Simulation summary

Experiment gives Cu2InGaTe4 (alloy, I-42d) a band gap of 1.27 eV (film, optical absorption). hybrid DFT (HSE06) gives a silicon substitutional on gallium (SiGa) in Cu2InGaTe4 (space group No. 121) (1 in 4) a theoretical largest Eg near the Fermi energy of 0.583 eV and a theoretical gap between the highest occupied and lowest unoccupied levels of 0.000 eV.
hybrid DFT (HSE06) gives a copper substitutional on germanium (CuGe) (site 2 of 2) in Ge2Sb4S3Te5 (space group No. 8) (1 in 6) (remark: doubtful) a total spin moment per cell of 0.500 μB and a highest spin magnetic moment among all atomic sites of 0.068 μB.
r2SCAN+rVV10 predicts that Au substituting for Cu in CuPbF6 (space group P-1) (1 in 4) has a substitution energy of 3.25 eV.
DFT (LDA) gives the (100) facet of La2ScTe2S2 (space group No. 139) (11.9 Å film) (remark: doubtful: it includes the strain energy of another functional's geometry) a specific surface energy of 0.62 J/m².
hybrid DFT (HSE06) predicts that MoPt3 (space group No. 194) has a compression modulus of 297 GPa.
DFT (PBEsol) predicts that Ru2CoNi2Al5 (space group No. 99) has a compression modulus of 191 GPa.
hybrid DFT (HSE06) predicts that a niobium substitutional on hafnium (NbHf) in HfRhCuZn (space group No. 216) (1 in 8) has an electronic DOS in a window of about ±0.4 eV centered on the Fermi energy of 0.533 states/eV per atom.
DFT (PBEsol) gives HfTiZr4N2 (space group No. 12) a theoretical energy band gap of 0.00 eV.